DFT results

PET-OMAD-S (machine-learned potential) run on CdRuPSb [R3m, no. 160] finished: lowest zone-center optical phonon frequency (negative if imaginary) = 19.00 1/cm
rVV10 run on Ge2BiInS5 [P3m1, no. 156] finished: lowest zone-center optical phonon frequency (negative if imaginary) = 17.17 1/cm
PET-OMAD-S (machine-learned potential) run on W2Si3C5 [R3m, no. 160] finished: lowest zone-center optical phonon frequency (negative if imaginary) = 62.88 1/cm
MACE-MPA-0 (machine-learned potential) run on NaScMn4As4 [C2/m, no. 12] finished: lowest zone-center optical phonon frequency (negative if imaginary) = -47.47 1/cm
r2SCAN run on Ca3NBi [Pm-3m], on the lattice of Sr3NBi finished: lowest zone-center optical phonon frequency (negative if imaginary) = 53.50 1/cm
SevenNet-0 (machine-learned potential) run on ThIr2Si2 [P4/nmm, no. 129], +3% biaxial strain in the (001) plane finished: lowest zone-center optical phonon frequency (negative if imaginary) = 25.76 1/cm
GFN1-xTB (tight binding) run on SnSi4C5 [P3m1, no. 156] finished: lowest zone-center optical phonon frequency (negative if imaginary) = 88.05 1/cm
PBEsol run on rocksalt CsCl [Fm-3m, no. 225], +2% uniaxial strain along [110], other dimensions held finished: lowest zone-center optical phonon frequency (negative if imaginary) = 88.69 1/cm, one-third of the trace of the high-frequency dielectric tensor = 2.477; vs experiment: unstrained CsCl (Pm-3m): electronic permittivity 2.6
PET-OMat-S (machine-learned potential) run on orthorhombic Na2CrO4 [Cmcm] finished: lowest zone-center optical phonon frequency (negative if imaginary) = 43.83 1/cm
MACE-MPA-0 (machine-learned potential) run on LiBiO3 [R3c, no. 161] finished: lowest zone-center optical phonon frequency (negative if imaginary) = 114.5 1/cm
r2SCAN run on PaIr3 [Pm-3m, no. 221], +1.2% biaxial strain in the (001) plane finished: lowest zone-center optical phonon frequency (negative if imaginary) = 120.9 1/cm
MACE-MPA-0 (machine-learned potential) run on Li4CSe6O [P31m] (remark: doubtful: it relaxed to a cell whose proportions differ from the given one's by over 8%) finished: lowest zone-center optical phonon frequency (negative if imaginary) = -143.5 1/cm
SevenNet-0 (machine-learned potential) run on Rb2TeBrF6 [Fm-3m, no. 225] finished: lowest zone-center optical phonon frequency (negative if imaginary) = -86.93 1/cm
EAM (force field) run on CoNi6Cu [P4/mmm] finished: lowest zone-center optical phonon frequency (negative if imaginary) = 150.3 1/cm
PBEsol+D3(BJ) run on Li3SbO4 [P-43m, no. 215] finished: lowest zone-center optical phonon frequency (negative if imaginary) = -161.2 1/cm
PET-OMat-S (machine-learned potential) run on GeSSe, freestanding sheet, -1.5% biaxial strain in its plane finished: lowest zone-center optical phonon frequency (negative if imaginary) = 126.8 1/cm
PBEsol run on YAl2 [Fd-3m] finished: lowest zone-center optical phonon frequency (negative if imaginary) = 159.1 1/cm
SevenNet-0 (machine-learned potential) run on Ba3GeO5 [I4/mcm, no. 140] finished: lowest zone-center optical phonon frequency (negative if imaginary) = -66.72 1/cm
LDA run on ScAlN2 [P4/mmm, no. 123], -0.8% biaxial strain in the (110) plane finished: lowest zone-center optical phonon frequency (negative if imaginary) = 193.3 1/cm
PET-OMAD-S (machine-learned potential) run on W2PtSi3 [Cm] finished: lowest zone-center optical phonon frequency (negative if imaginary) = 94.16 1/cm
PET-OMat-S (machine-learned potential) run on TaTiSi2 [Pmmm] finished: lowest zone-center optical phonon frequency (negative if imaginary) = -58.52 1/cm
PET-OMAD-S (machine-learned potential) run on PbSi5Ge6 [Pmm2, no. 25] finished: lowest zone-center optical phonon frequency (negative if imaginary) = 34.82 1/cm
rigid-ion Morse (force field) run on FeAlO3 [R32, no. 155], at 4 GPa finished: lowest zone-center optical phonon frequency (negative if imaginary) = 233.2 1/cm
PBEsol run on NaCuSe [P4/nmm, no. 129] finished: lowest zone-center optical phonon frequency (negative if imaginary) = 53.74 1/cm
PBE run on Cs2NaI3 [P-3m1, no. 164] (remark: doubtful) finished: lowest zone-center optical phonon frequency (negative if imaginary) = 30.99 1/cm
GFN1-xTB (tight binding) run on Ga4P3Sb [Cm] finished: lowest zone-center optical phonon frequency (negative if imaginary) = 41.18 1/cm
PBE run on wurtzite InAs [P63mc, no. 186] finished: lowest zone-center optical phonon frequency (negative if imaginary) = 39.67 1/cm
PBE run on γ-ZrH [P42/mmc, no. 131], at 3 GPa finished: lowest zone-center optical phonon frequency (negative if imaginary) = 144.7 1/cm
PBEsol run on NiAs-type CoS finished: lowest zone-center optical phonon frequency (negative if imaginary) = 92.51 1/cm
PBEsol run on WMoTe4, sheet, +0.8% biaxial strain in its plane finished: lowest zone-center optical phonon frequency (negative if imaginary) = 72.45 1/cm
GFN1-xTB (tight binding) run on WSSe, freestanding sheet, +2.4% biaxial strain in its plane finished: lowest zone-center optical phonon frequency (negative if imaginary) = 206.6 1/cm
PBE run on RuIr [P4/mmm, no. 123] finished: lowest zone-center optical phonon frequency (negative if imaginary) = 141.8 1/cm